Simulation summary

Sr$_{2}$ZrTeO$_{6}$ (space group C2/m) was studied in DFT-HSE06, where its theoretical band gap equals 2.71 eV.
ZnInGaSe$_{4}$ (space group I$\bar{4}$) was studied in evGW0, where its theoretical band gap equals 2.39 eV.
Within DFT-r2SCAN, Rb3CuAg2P2 (space group C2/m) is found to have a theoretical band gap of 1.55 eV.
Within HSE06+D3, CaMn$_{2}$P$_{2}$ (space group P$\bar{3}$m1) is found to have a theoretical band gap of 0.87 eV.
NaSrAs (space group P$\bar{6}$2m) was studied in GW (G₀W₀@r²SCAN), where its theoretical band gap equals 2.00 eV.
TlBa$_{2}$Br$_{3}$F$_{2}$ (space group I4/mmm) was studied in DFT-HSE06, where its theoretical band gap equals 3.17 eV.
Within DFT-HSE06, PbHfO$_{3}$ (space group R3c) is found to have a theoretical band gap of 4.18 eV. Experiment gives PbHfO3 (perovskite, Pbam) a band gap of 3.4 eV (optical measurement).
Within DFT-r2SCAN, CsSbO$_{2}$ (space group C2/c) is found to have a theoretical band gap of 2.76 eV.